Simulation summary

tetragonal strontium aluminum tantalate (P4/mmm, no. 123) by r2SCAN0, of the electrons alone, at long wavelengths → birefringence δ 0.014, optical index n 1.948
Mn3O12Si3V2 garnet by r2SCAN+U → mean atomic volume 10.4 Å3/atom; vs measured: volume = 10.35 Å³/atom (diffraction)
perovskite lanthanum lutetium oxide by HSE06 → calculated minimum vertical gap between the valence and conduction bands 6.36 eV, calculated energy gap including spin-orbit interaction 6.33 eV, crystal density 8.19 g/cm3, decomposition energy (negative if stable) 9 meV/atom; vs measured: optical gap = 5.6 eV (perovskite)
B1 barium telluride by r2SCANh → calculated minimum vertical gap between the valence and conduction bands 2.87 eV, crystal density 5.00 g/cm3; vs measured: density = 5.13 g/cm³ (298 K)
V3Re (Fm-3m), (111) surface by r2SCAN → electron work function 3.85 eV
rhombohedral As4Ga4HgSe (R3m, no. 160), temperature: 300 by Boltzmann equation in the hybrid HSE06 → mean phonon thermal conductivity at 300 K from Boltzmann transport with the HSE06 hybrid functional 5.74 W/m-K, lowest directional lattice thermal conductivity at 300 K from the Boltzmann transport equation with HSE06 2.31 W/m-K, κL anisotropy (max/min) at 300 K from the HSE06 phonon BTE 3.23, mean frequency-normalised phonon linewidth at 300 K from HSE06 Boltzmann transport 1.54 %, relative coherence contribution to the lattice thermal conductivity at 300 K (BTE, HSE06) 1.94 %
monoclinic Al4CdO7 (C2/c, no. 15) by r2SCAN → net magnetization 0.00 Bohr magnetons per atom
orthorhombic O4VZn2 (Imma, no. 74) by harmonic phonons (r2SCAN, with PBEsol+U's Born charges) → r2SCAN ZPE 63.5 meV/atom, phonon cutoff frequency from r2SCAN 734 cm^-1, lowest cell-doubling phonon frequency (r2SCAN, negative if imaginary) 72 cm^-1, ratio of the frequencies just above and just below the lowest phonon gap in r2SCAN (1 for a gapless spectrum) 1.01, volumetric heat capacity at 298 K in the harmonic approximation (r2SCAN) 3.071 MJ/(m³·K)
tetragonal Al2GeN4Zn (I-42m, no. 121) by PBEsol, with HSE06's band energies → share of electron resistivity from LA and TA phonon scattering (nearest 5%) 15 %, τm (electrons) 160 fs, electron mobility μe along the most favorable axis, from full electron–phonon matrix elements 980 cm²/(V s), absolute value of the Seebeck coefficient S at n = 10¹⁸ cm⁻³ (n-type, same model) 290 μV/K, HSE06 electron DOS effective mass 0.29 m_e, acoustic-phonon share of the inverse hole mobility 1/μh (nearest 5%) 30 %
monoclinic Hg3S2Se (Cc, no. 9) by HSE06 (remark: k-mesh untested) → a-axis lattice thermal conductivity at 300 K (BTE, HSE06) 0.71 W/m-K, HSE06 phonon thermal conductivity in the b direction at 300 K from Boltzmann transport theory 0.73 W/m-K, lattice part of the thermal conductivity parallel to c at 300 K (Boltzmann transport theory, HSE06 hybrid DFT) 0.71 W/m-K, average lattice thermal conductivity without isotope scattering at 300 K from the Boltzmann transport equation using HSE06 0.71 W/m-K, HSE06 BTE lattice thermal conductivity κL in the best-conducting direction at 300 K 0.73 W/m-K
rhombohedral Hf3O4Zr9(10-10) surface (R32, no. 155) by r2SCAN → electron work function 3.13 eV
V2SnC MAX phase (P63/mmc), (10-12) surface by r2SCAN → surface formation energy 1.63 J/m2
rhombohedral nickel subsulfide by phonons alone in r2SCAN, at 300 K → electron mean free path λ at 300 K (r2SCAN) 10.8 nm
Ca3Mn2O7 (Cmc21) by Meep, on r2SCAN+U with the gap of HSE06 → WGP extinction ratio at 193 nm 31.9 dB, optical transmission through the wire-grid polarizer (WGP) at 193 nm 29 %
orthorhombic La3NTe3 (Pnma, no. 62) by HSE06 → heat of formation -1.81 eV per atom
monoclinic strontium hexahydroxocuprate(II) (P2_1/c, no. 14) by HSE06, on the structure from r2SCAN+U → electronic dielectric constant 2.93
tetragonal B2C2Tb(102) surface (P4/mbm, no. 127) by r2SCAN → surface formation energy 1.93 J/m2
InTa3N4 (Pm-3m), wavelength: 633, thickness: 10 by PBEsol → lowest plasma energy ħω_p over all polarisations 7.77 eV, second-largest principal plasma energy ħω_p as a fraction of the largest 1, optical reflectivity at a wavelength of 633 nm 90 %, −ε′/ε″ (633 nm) 4.05, L* 94, a* (CIE 1976 L*a*b*) -3
Sc4PdZn3 (P4/mmm), (110) surface by r2SCAN → electron work function 3.82 eV
YMg4Pd (Pmma) by r2SCAN → mean atomic volume 22.3 Å3/atom
orthorhombic CaO10V4 (Pmm2, no. 25) by HSE06 (remark: without scattering by spins) → a-axis lattice thermal conductivity at 300 K (BTE, HSE06) 6.26 W/m-K, HSE06 phonon thermal conductivity in the b direction at 300 K from Boltzmann transport theory 3.87 W/m-K, lattice part of the thermal conductivity parallel to c at 300 K (Boltzmann transport theory, HSE06 hybrid DFT) 1.53 W/m-K, average lattice thermal conductivity without isotope scattering at 300 K from the Boltzmann transport equation using HSE06 3.90 W/m-K, HSE06 BTE lattice thermal conductivity κL in the best-conducting direction at 300 K 6.26 W/m-K
Zr2TiC3 (Immm), spin-orbit: if heavy by anisotropic Eliashberg theory in r2SCAN → Tc (anisotropic Eliashberg, r2SCAN, any SOC correction included) 0.0 K
tetragonal potassium tetracyanothallate(III) (I4_1/a, no. 88) by r2SCAN → heat of formation 0.34 eV per atom
trigonal Ge3Se2Te (P3m1, no. 156) by r2SCAN+rVV10 → crystal density 5.74 g/cm3, decomposition energy (negative if stable) 56 meV/atom, cohesion energy 3.47 eV per atom